Computed values

According to r²SCAN+rVV10, Ta(TeO3)2Cl (P-1) has an atomic volume of 16.4 A^3/atom.
According to r²SCAN+rVV10, ZnBe2I4Br2 (#118) has a heat of formation of -0.81 eV/atom.
At the r²SCAN, of the electrons alone, at long wavelengths level, ScOF (scandium oxyfluoride) (#59) shows a linear birefringence of 0.271 and an index of refraction (n) of 1.864.
At the r²SCAN+rVV10 level, Li2RhIr (#62) shows a heat of formation of -0.16 eV/atom.
According to r²SCAN+rVV10, BaMg2RhH8 (#166) has a net spin moment of 0.00 μ_B/atom.
According to r²SCAN, TiH (titanium monohydride) (#225) has a mass per unit volume of 4.46 g/cm^3, an energy relative to the most stable decomposition products of 57 meV/atom, a crystal binding energy relative to isolated atoms of 3.87 eV/atom and an electronic DOS g(E_F) of 0.78 per eV per atom.
According to r²SCAN+D4, CeBiO3(IO3) (#29) has an atomic volume of 14.2 A^3/atom.
At the DD-RSH-CAM with spin-orbit coupling level, LiAg2IBr2 (#119) shows a calculated energy band gap of 4.15 eV.
According to r²SCAN, Pd4H3 (#221) has a net spin moment of 0.00 μ_B/atom.
At the r²SCAN level, hexagonal BaVSe3 (#194) shows an attenuation length at a wavelength of 30.4 nm from time-dependent DFT of 84.5 nm, an attenuation length at a wavelength of 58.4 nm from time-dependent DFT of 8.3 nm, a TD-DFT reflectivity R at λ = 30.4 nm of 0.27 %, a TD-DFT reflectivity R at λ = 58.4 nm of 17.5 % and an optical penetration depth at 30.4 nm divided by that at 58.4 nm of 10.2.
According to r²SCAN, of the electrons alone, at long wavelengths, Sb2S3 (antimony sulfide) (#11) has a linear birefringence of 0.858 and an index of refraction (n) of 3.336. Experimentally, Sb2S3 (amorphous) has a refractive index of 2.943 (at 800 nm, ellipsometry). Experimentally, Sb2S3 (stibnite, Pnma) has a size of the birefringence of 0.22 (single crystal, at 656 nm, difference of two measured principal indices).
According to PBEsol, CsAu(IO3)4 (#1) has a net spin moment of 0.00 μ_B/atom.
At the r²SCAN level, Li3RaHg2 (#191) shows a heat of formation of -0.33 eV/atom.
At the LDA level, cubic molybdenum monocarbide shows an attenuation length at a wavelength of 30.4 nm from time-dependent DFT of 7.3 nm, an attenuation length at a wavelength of 58.4 nm from time-dependent DFT of 4.9 nm, a TD-DFT reflectivity R at λ = 30.4 nm of 3.6 % and a TD-DFT reflectivity R at λ = 58.4 nm of 31.7 %.
According to r²SCAN, CaYAgS3 (#160) has an atomic volume of 23.4 A^3/atom.
At the a calculation of effective masses (r²SCAN on HSE06's structure, without spin-orbit coupling) level, thortveitite-type indium germanate (#12) shows an average effective mass of holes with the r²SCAN functional of 3.30 m0, an electron DOS mass of 0.27 m0, a smallest principal value of the conduction-band effective mass tensor of 0.26 m0, an electron effective mass in the heaviest direction of 0.29 m0, an energy separation to the next conduction band at the CBM of 4.61 eV and a hole density-of-states effective mass of 5.38 m0.
At the r²SCAN+rVV10 level, Cs2S (P63/mmc) shows a heat of formation of -1.24 eV/atom. Experiment gives Cs2S (Pnma) a formation enthalpy of -339 kJ/mol (298 K).
At the r²SCAN level, Cs5Ag3Cl4 (#164) shows an optical transmission window width above the lowest-energy plasmon of 4.11 eV, a width of the photon-energy interval showing hyperbolic behaviour of 1.53 eV, a chroma √(a*² + b*²) of 52, a lightness index L* of 47, a color coordinate a* of 32 and a b* value of 41.
According to r²SCAN+rVV10, Cd2ZnTeO6 (#14) has a low-frequency dielectric constant of 17.6.
According to optB86b-vdW, Bi2CdTe4 (#166) has a mass per unit volume of 7.56 g/cm^3 and an energy relative to the most stable decomposition products of 12 meV/atom.
At the r²SCAN level, LiZr3N4 (#139) shows a net spin moment of 0.00 μ_B/atom.
At the r²SCAN level, CaMn2P2 (#164) shows a largest local moment of 3.84 Bohr magnetons, a magnetisation μ_0M of 0.00 T and a ferromagnetic stabilization energy relative to the lowest competing magnetic order of -404.7 meV per magnetic atom. As measured, it has an ordered moment of 4.2 μB (for Mn, give or take 0.5, at a low temperature, by neutron diffraction, on a single crystal).
At the r²SCAN with the coupling to phonons level, Ra3Au2 (#127) shows a r2SCAN Sommerfeld coefficient of 5.50 mJ/(mol K²).
According to PBEsol, ordered Zr0.75Ti0.25N (#221) has an atomic volume of 11.3 A^3/atom.
At the anisotropic Eliashberg theory in PBEsol level, HgCdPb3 (#107) shows a superconducting transition temperature from anisotropic Eliashberg theory of 3.6 K.
According to a switching path (energies and Berry phases in LDA), WO3 (tungsten(VI) oxide) (#173) has an intrinsic coercive electric field E_c of 1.8 MV/cm.
According to HSE06, KGeBrF2 (P21/m) has a calculated direct band gap of 4.64 eV.
According to r²SCAN, Cu3Ga3SiSe8 (#81) has a heat of formation of -0.56 eV/atom.
At the r²SCAN+rVV10 level, YOTeBr (#129) shows a heat of formation of -2.40 eV/atom.
According to r²SCAN, Ca2Pd3PtAs3 (#44) has a mass per unit volume of 7.66 g/cm^3, an energy relative to the most stable decomposition products of 17 meV/atom, a crystal binding energy relative to isolated atoms of 4.30 eV/atom and an electronic DOS g(E_F) of 0.36 per eV per atom.
At the Boltzmann equation in PET-MAD, on a structure that the potential relaxed and DFT didn't level, Y3PS3 (Pm-3m) (temperature: 300) shows a mean lattice thermal conductivity κ_L at 300 K (BTE, machine learning potential) of 9.55 W/(m K), a highest principal lattice thermal conductivity at 300 K from the Peierls–Boltzmann equation with a machine-learned force field of 9.55 W/(m K), a lowest directional lattice thermal conductivity at 300 K from the Boltzmann transport equation with a machine-learning interatomic potential of 9.55 W/(m K), a MLIP-based Boltzmann-transport lattice thermal conductivity anisotropy (highest/lowest direction) at 300 K of 1.00, an isotopically pure mean κ_L at 300 K (MLIP, BTE) of 9.57 W/(m K) and a MLIP-BTE average phonon linewidth normalized by frequency at 300 K of 1.9 %.
According to Boltzmann equation in PET-MAD, on a structure that the potential relaxed and DFT didn't, Cs2PbTe5 (#140) (temperature: 300) has a κ_C/(κ_P + κ_C) at 300 K (phonon BTE, ML potential) of 29 %, a MLIP-BTE ratio of four-phonon to total scattering for heat-conducting modes at T = 300 K of 12 % and a MFP below which phonons contribute 50% of κ_lat at 300 K (ML potential, BTE) of 8.1 nm.